{"compound": "rhombohedral ZnK2Cs2P2", "space_group": "R-3m", "method": "DD-r2SCANH", "calculated smallest direct gap [eV]": 2.504}
{"compound": "alpha-cristobalite silicon dioxide", "method": "DD-PBE0", "calculated smallest direct gap [eV]": 10.16, "lab value": "SiO2 (P42/mnm): optical gap = 8.75 eV (single crystal, 290 K, optical absorption threshold)"}
{"compound": "Cd4HgSe2Te3", "space_group": "R3m", "method": "EV93", "calculated smallest direct gap [eV]": 0.487}
{"compound": "cubic RuLuNaH6", "space_group": "F-43m", "system": "+4.5% shear strain between [110] and [001]", "method": "HSE", "calculated smallest direct gap [eV]": 4.068}